Computed values

| Compound | Space group | System | Theory | Remark | Result | experiment |
|---|---|---|---|---|---|---|
| wurtzite cadmium oxide | #186 | +2% uniaxial deformation along [11-20] | DFT-r2SCAN | - | atomic volume 16.4 A^3/atom | unstrained CdO (Fm-3m): volume 12.94 Å³/atom (diffraction) |
| Y4PdAu2Zn | R-3m | - | PBEsol+DMFT | - | largest persistent d-electron local moment in the paramagnet 0.021 μ_B; max. d-shell μ_inst 0.729 μ_B; m*/m_band 1.001 | - |
| Ca2PdCuP2 | #187 | +2% biaxial (0001) strain at constant perpendicular cell length | OFR2 | - | calculated energy band gap 0.00 eV | - |
| BaNa6P | #166 | - | DFT-PBEsol | - | N(E) within ~0.2 eV of EF 0.511 states/eV per atom | - |
| Fe2TeSeS2 | Pm | +1% biaxial strain in the (100) plane | HLE17 | - | N(E) within ~0.2 eV of EF 0.178 states/eV per atom | - |
| PuNi5 | #191 | +1% isotropic strain within the (0001) plane | DFT-PBEsol | doubtful | magnetization M 0.51 μB/atom | - |
| Lu4CO3 | #65 | - | DFT-PBEsol | - | atomic volume 13.0 A^3/atom | - |
| Pb3Zn5S6Te2 | #156 | lattice fixed to that of Cd3Zn5S6Te2 | r²SCAN+rVV10+SOC | - | harmonic mean of the directional hole effective masses 0.318 mₑ | - |
| Cr3Au5 | #65 | pressure: 4 GPa | DFT-HSE06 | not the ground state | atomic volume 16.8 A^3/atom | - |
| ScAgCu2F8 | #82 | +3.6% biaxial (001) strain at constant perpendicular cell length | DFT-PBEsol | - | magnetization M 0.17 μB/atom | - |
| Cd4HgSe2Te3 | #160 | +2.4% uniaxial deformation along [11-20] | MACE-MPA-0 (machine-learned potential) | - | strain energy 2.130 meV atom⁻¹; σ (uniaxial, tension positive) 0.829 GPa | - |
| MoPt2Se6 | #12 | - | r²SCAN+rVV10 | - | E_form -0.38 eV atom⁻¹ | - |
| In5Ga2P6As | #160 | - | AM05 | - | calculated minimum direct energy gap 0.272 eV | - |
| FeSi-type PtAl | - | +1.5% uniaxial deformation along [110] | DFT-PBEsol | - | atomic volume 14.5 A^3/atom | - |
| Zn2AlNSe2 | #36 | - | SevenNet-0+D3(BJ) (machine-learned potential) | - | shear modulus (VRH average) 30.60 GPa; E_Hill 81.77 GPa; Poisson's ratio (Voigt–Reuss–Hill average) 0.336; polycrystalline longitudinal sound velocity 4.950 km s⁻¹; shear sound speed (polycrystalline) 2.459 km s⁻¹; Debye temperature (elastic) 313.3 K | - |
| In3B3N4As2 | Amm2 | - | rev-vdW-DF2 | doubtful: the result may have an error that comes from the set-up or the analysis | spectral reflectance at 589 nm 18.20 %; real refractive index (589 nm) 1.488; imaginary part of the refractive index at 589 nm 1.042 | - |
| Zr2NbB4 | #71 | - | DFT-PBEsol | - | E_form -0.84 eV atom⁻¹ | - |
| C6H14O5 | #5 | pressure: 3 GPa | r²SCAN+D3(BJ) | - | maximum first-shell H–neighbour separation r_max 1.100 Å; ΔV/V -10.89 % | - |
| C10H14O4Pt | #2 | -2.4% isotropic strain within the (001) plane | rVV10 | doubtful | harmonic mean of the directional hole effective masses 1.912 mₑ | - |
| BaIn2 | #74 | - | rVV10 | - | N(E) within ~0.4 eV of EF 0.352 states/eV per atom | - |
| LaCo | #194 | +1% isotropic strain within the (0001) plane | optB88-vdW | - | N(E) within ~0.2 eV of EF 0.701 states/eV per atom; average vF 3.600 10⁵ m/s; spin polarization around the Fermi energy 7.30 %; largest local magnetic moment (spin contribution) 0.607 μ_B | - |
| Ag3Cu3Ga2 | #47 | - | r²SCAN+SOC | - | N(E) within ~0.2 eV of EF 0.289 states/eV per atom | - |
| monoclinic double perovskite Sr2CrSbO6 | #12 | 120° spin spiral | DFT-HSE06 | - | calculated energy band gap 3.44 eV | - |
| V3C | #59 | - | DFT-PBEsol | - | atomic volume 11.4 A^3/atom | - |